Calculated properties

Cd2TeSe (space group Cm)
functional: GGA-PBEsol
E_form: -0.45 eV per atom

MoSiC2 (space group R3m)
functional: optB88-vdW
remark: doubtful: it includes the strain energy of another functional's geometry
E_form: 0.22 eV per atom

antiperovskite Lu3InN (space group Pm-3m)
functional: optB88-vdW
mean atomic volume: 20.3 Å³/atom
measured: volume 20.39 Å³/atom (diffraction)

tetragonal TiTaVC₃ (space group I4mm, no. 107), keeping the TiTaNbC₃ lattice
functional: GGA-PBEsol
out-of-plane (c-axis) ρλ product: 8.689 10⁻¹⁶ Ω m²

CaAg (space group P4/mmm)
functional: GGA-PBEsol
remark: doubtful: the cell and its end members may not have kept one structure
ΔE_mix vs. Fm3̄m Ca and Fm3̄m Ag: -293.7 meV per atom

Mo3Ag (space group Pm-3m)
functional: GGA-PBE
N(E) within ~0.2 eV of E_F: 0.627 states/eV per atom
average band velocity magnitude at E_F: 6.156 10⁵ m/s
Hill shear modulus: 88.54 GPa
VRH Young's modulus: 234.5 GPa
C11: 275.9 GPa
C12: 196.2 GPa

cassiterite (SnO₂), at 6 GPa
functional: LDA
harmonic mean of the directional hole effective masses: 1.342 m_e

cubic InP (space group F4̄3m, no. 216)
functional: rev-vdW-DF2
electron band mass: 0.03 m_e
measured: electron mass 0.077 m_e (at Γ)

cubic ScPt₂Ga (space group Fm3̄m, no. 225)
functional: r²SCAN
mean atomic volume: 16.2 Å³/atom

rhombohedral InP₃ (space group R3̄m, no. 166)
functional: LDA (VWN)
N(E) within ~0.2 eV of E_F: 0.134 states/eV per atom

1T-SnS₂
functional: PBE+D3
mean atomic volume: 23.4 Å³/atom

tetragonal Sc₃AlN₄ (space group I4/mmm, no. 139)
functional: GGA-PBE
mean atomic volume: 10.8 Å³/atom

trigonal TiHfCP (space group P3m1, no. 156)
functional: GGA-PBEsol
C13: 143.3 GPa
C33: 244.1 GPa
C44: 51.34 GPa
Drude ħω_p (rms average over x, y and z): 3.665 eV
intraband plasma energy for polarisation parallel to the basal plane: 3.740 eV
c-axis Drude plasma frequency: 3.512 eV

Sn3PbTe4 (space group Pm-3m)
functional: GGA-PBE
mean atomic volume: 33.4 Å³/atom

tetragonal GaAlSb₂ (space group P4̄m2, no. 115), biaxial ε_∥ = +1.2%, (001) plane
functional: rSCAN
mean atomic volume: 29.6 Å³/atom

rhombohedral InAlN₂ (space group R3m, no. 160)
functional: GGA-PBEsol
C13: 89.20 GPa
C33: 344.9 GPa
C44: 61.20 GPa
isotropic Poisson ratio (VRH): 0.300
empirically estimated Vickers hardness: 11.30 GPa
speed of sound (longitudinal, polycrystalline): 6.913 km/s

trigonal AlBPSb (space group P3m1, no. 156), at 9 GPa
functional: GGA-PBEsol
electron band mass: 0.35 m_e

rhombohedral Al₄C₃ (space group R3̄m, no. 166)
functional: GGA-PBEsol
unit cell dimension a: 3.337 Å
length of lattice vector c: 24.98 Å
density: 2.976 g/cc
mean NN distance: 1.965 Å
minimum distance from Al to its nearest neighbors: 1.919 Å
longest Al–neighbour distance in the first coordination sphere: 2.169 Å
measured: a = 3.338, c = 24.989 Å (X-ray diffraction), density 2.99 g/cm³ (hexagonal)

trigonal Nb₂C (space group P3̄m1, no. 164)
functional: PBE+rVV10L
mean atomic volume: 14.0 Å³/atom

tetragonal AgRu₃ (space group I4/mmm, no. 139)
functional: AM05
N(E) within ~0.2 eV of E_F: 1.268 states/eV per atom
average band velocity magnitude at E_F: 3.726 10⁵ m/s

hexagonal BN (space group P6̄m2, no. 187)
functional: LDA
mean atomic volume: 8.6 Å³/atom
measured: BN (F-43m): volume 5.91 Å³/atom (diffraction)

cubic SrF2 (space group Fm-3m)
functional: GW (G₀W₀@PBEsol)
computed E_g^dir: 10.36 eV

rhombohedral CsICl₂ (space group R3̄m, no. 166)
functional: PET-OMat-S (machine-learned potential)
mean atomic volume: 39.1 Å³/atom
measured: volume 35.27 Å³/atom (diffraction)

InAlP2 (space group P-4m2)
functional: GW (G₀W₀@PBEsol)
computed band gap: 2.03 eV
measured: Al0.5In0.5P (alloy, F-43m): smallest direct gap 2.61 eV (film, 6e+17 carriers per cm³, p-type cladding layer in laser structure, photoreflectance)

Ti (space group Fm-3m), at 4 GPa
functional: r²SCAN
mean atomic volume: 16.8 Å³/atom
measured: Ti (P63/mmc) at ambient pressure: volume 17.66 Å³/atom (diffraction)

D022 VAl₃ (space group I4/mmm, no. 139), uniaxial [110] strain of +1.5%
functional: PET-OMAD-S (machine-learned potential)
strain energy: 2.372 meV per atom
σ (uniaxial, tension positive): 3.489 GPa

tetragonal NbTaMo (space group I4mm, no. 107), keeping the NbWMo lattice
functional: GGA-PBEsol
phonon contribution to the basal-plane electrical resistivity at room temperature: 7.353 μΩ·cm
phonon-limited resistivity along the c axis at room temperature: 10.31 μΩ·cm
electron-phonon mass enhancement parameter λ: 0.478
average distance an electron travels between collisions at room temperature: 8.449 nm

nitratine (NaNO3) (space group R-3c)
functional: LDA
mean atomic volume: 11.3 Å³/atom
measured: volume 12.50 Å³/atom (diffraction)

B2 TiOs (space group Pm-3m)
functional: r²SCAN
E_form: -0.81 eV per atom

beta-SrCN₂ (space group R3̄m, no. 166), ε_biax = +1.6% in the (0001) plane, all other strains zero
functional: GGA-PBEsol
harmonic mean of the directional hole effective masses: 0.886 m_e
strain energy: 2.881 meV per atom
mean in-plane stress (negative in compression): 1.819 GPa

PbFCl-type CaFCl, at 2 GPa
functional: GW (G₀W₀@PBEsol)
computed band gap: 8.79 eV

cubic C (space group Fd3̄m, no. 227)
functional: GGA-PBEsol
remark: without LO-TO splitting
highest phonon wavenumber at q = 0 (without LO–TO splitting): 1309 1/cm
measured: highest zone-centre phonon 1333 cm⁻¹ (diamond, single crystal, confocal micro-Raman)